Computed values

| compound | symmetry | case | method | remark | result | expt. |
|---|---|---|---|---|---|---|
| CrB-type HfAl | Cmcm | (130) surface | r2SCAN | - | γ$_{surf}$ 2.0 J m⁻² | - |
| Hg2InBi5 | Cm | (100) surface | r2SCAN+rVV10 | - | γ$_{surf}$ 0.5 J m⁻² | - |
| Ga$_{2}$Mn$_{3}$O$_{8}$ | C2/m | (110) facet | r2SCAN+U+rVV10 | may be polar | γ$_{surf}$ 1.5 J m⁻² | - |
| Zr2TaC3 | Pnma | - | r2SCAN | - | enthalpy of formation -0.9 eV/atom | - |
| Sr2ZnGa7 | P-4m2 | - | r2SCAN+rVV10 | - | shear modulus 30 GPa; Young's modulus of elasticity 77 GPa | - |
| In$_{2}$CdGeAs$_{4}$ | I$\bar{4}$ | (102) facet | r2SCAN | - | ΔE$_{ads}$ of undissociated NH$_{3}$ at the r²SCAN level -1.13 eV | - |
| In$_{4}$Sb$_{3}$N | P$\bar{4}$3m | - | r2SCAN | - | ρ 5.96 g/cm3; formation energy ΔE$_{cp}$ relative to the most competing phases 221 meV atom⁻¹; cohesive energy of the solid 2.74 eV/atom; density of states at the Fermi level 0.34 per eV per atom | - |
| GeSiTe$_{3}$ | R$\bar{3}$ | - | r2SCAN+rVV10 | - | magnetic moment per atom 0.0 μ_B/atom | - |
| CuGaTeS | Cc | - | r2SCAN | - | clamped-ion permittivity ε$_{∞}$ computed with the r2SCAN functional 9.73 | - |
| orthorhombic strontium stannate | Pnma | - | HSE06 | - | computed band gap 3.6 eV | band gap = 4.1 eV |
| ZnCo$_{4}$Si$_{3}$ | R3 | - | r2SCAN | - | bulk modulus 212 GPa | - |
| Zr$_{4}$BiTe$_{3}$ | P$\bar{6}$m2 | - | r2SCAN+rVV10 | - | computed band gap 0.0 eV | - |
| V$_{2}$TiC$_{3}$ | C2/m | (131) facet | r2SCAN | - | γ$_{surf}$ 1.5 J m⁻² | - |
| CdAg$_{2}$SiTe$_{4}$ | I$\bar{4}$ | - | r2SCAN+rVV10 | - | computed E$_{g}$^dir 1.01 eV | - |
| MgNa$_{4}$F$_{6}$ | R$\bar{3}$c | - | r2SCAN | - | enthalpy of formation -3.2 eV/atom | - |
| Ga$_{8}$Mg$_{3}$Na | P3m1 | - | r2SCAN | - | ρ 4.83 g/cm3; formation energy ΔE$_{cp}$ relative to the most competing phases 106 meV atom⁻¹; cohesive energy of the solid 2.48 eV/atom; density of states at the Fermi level 0.37 per eV per atom | - |